Computed values

[HSE12s] Cd3InTa2Pd18 (I4mm): theoretical band gap = 0.00 eV
[DD-r2SCANH] quartz (SiO2) (P3221): theoretical band gap = 10.32 eV [lab value: band gap 9.0 eV (quartz, approximate)]
[optB88-vdW] UCoGa5 (P4/mmm): theoretical band gap = 0.00 eV [lab value: band gap 0 eV (a metal, no gap)]
[DFT-HSE06] MnP-type NiSi (Pnma), [001], [100] shear strain component = +3.6%: theoretical band gap = 0.00 eV [lab value: unstrained NiSi (Pnma): band gap 0 eV (a metal, no gap)]